DFT results

| crystal | symmetry | case | method | result | experiment |
|---|---|---|---|---|---|
| Fe8Co7Ni | #160 | - | r2SCAN | magnetic moment 2.3 Bohr magnetons per atom | - |
| Li3BeC2 | #8 | - | vdW-DF-cx | enthalpy of formation 0.0 eV per atom | - |
| Au4Ga3 | I-43d | - | r2SCAN | crystallographic density Dx 13.27 g/cc; energy above the lowest-energy combination of other phases 98 meV/atom; cohesive energy 3.27 eV per atom; density of states at the Fermi level 0.37 per eV per atom | - |
| 3C-GeC | - | - | r²SCAN+rVV10 | modulus of rigidity 162 GPa; elastic modulus (E) 380 GPa | - |
| SrHfTaVCo2RuSb4 | R3m | - | PBEsol | average volume per atom 20 Å3/atom | - |
| ZnGa4As4S | R3m | - | r2SCAN | crystallographic density Dx 5.06 g/cc; energy above the lowest-energy combination of other phases 22 meV/atom; cohesive energy 3.26 eV per atom | - |
| CaTa2O6 | Pnma | temperature: 300 | HSE06 | lattice thermal cond. κ_latt ∥ c (T = 300 K, HSE06, Boltzmann eq.) 3.32 W m-1 K-1 | - |
| SiP4SeCl2 | #14 | - | DD-r²SCANH with spin-orbit coupling | energy by which the lowest direct gap exceeds the band gap with the DD-r2SCANH functional 0.00 eV | - |
| Y2AlTeSeBr3Cl2 | #15 | - | r2SCAN | magnetic moment 0.0 Bohr magnetons per atom | - |
| Ni4MnO5 | #166 | - | r²SCAN+U | energy by which FM order is favored over the best competing order -105 meV per magnetic atom | - |
| 2H-WSe2 | #194 | - | r²SCAN+rVV10 | enthalpy of formation -0.6 eV per atom | formation enthalpy -190 kJ/mol, or -0.64 eV per atom (at 298 K) |
| Ca2Al3O6 | I-43m | - | r²SCAN, quasi-harmonic to first order | r2SCAN-calculated average linear thermal expansivity at T = 300 K 3.8 ×10⁻⁶ K⁻¹; average linear thermal expansion coefficient from 300 to 1000 K calculated with r2SCAN 5.5 ×10⁻⁶ K⁻¹; Grüneisen γ (300 K, r²SCAN) 0.34; isochoric temperature derivative of pressure at 300 K from r2SCAN 0.59 MPa/K | - |